Computed values

CaAu$_2$GaSn (P4/nmm) by DFT-r2SCAN → theoretical band gap 0.00 eV
Pt$_5$AuZn$_4$ (P4/mmm) by DFT-r2SCAN → theoretical band gap 0.00 eV
Sr$_2$PdAuGa$_4$ (Amm2) by DFT-r2SCAN → theoretical band gap 0.00 eV
AgCuZnSiTe$_4$ (I$\bar{4}$) by DFT-HSE06 → theoretical band gap 0.99 eV
Mn$_5$O$_9$F (P1) by DFT-HSE06 → theoretical band gap 2.18 eV
CsTl$_2$In$_3$F$_{12}$ (R$\bar{3}$m) by DFT-HSE06 → theoretical band gap 5.29 eV
Fr$_2$LiF$_3$ (C2/m) by DFT-HSE06 → theoretical band gap 7.02 eV
C$_5$H$_4$O$_3$N$_2$ (Cmc2$_1$) by DFT-HSE06 → theoretical band gap 4.08 eV
CoTeO$_4$ (P2$_1$/c) by DFT-HSE06 → theoretical band gap 2.01 eV; vs experimental value: band gap = 2.42 eV (dirutile-type monoclinic, optical absorption spectroscopy)
Rb$_4$Ba$_2$SnP$_4$ (Cc) by DFT-HSE06 → theoretical band gap 1.39 eV
Ca$_6$N$_3$HI$_2$ (P$\bar{3}$m1) by DFT-r2SCAN → theoretical band gap 2.60 eV
AcZrAsO$_2$ (Cmcm) by DFT-HSE06 → theoretical band gap 0.00 eV
BaPd2AsP (I4/mmm) by DFT-HSE06 → theoretical band gap 0.00 eV
CsLuF$_4$ (Cmcm) by DFT-HSE06 → theoretical band gap 8.18 eV
Sc$_3$Ga$_2$Ge$_3$ (I4cm) by DFT-r2SCAN → theoretical band gap 0.00 eV
LaCoH4 (Cmcm) by DFT-HSE06 → theoretical band gap 1.42 eV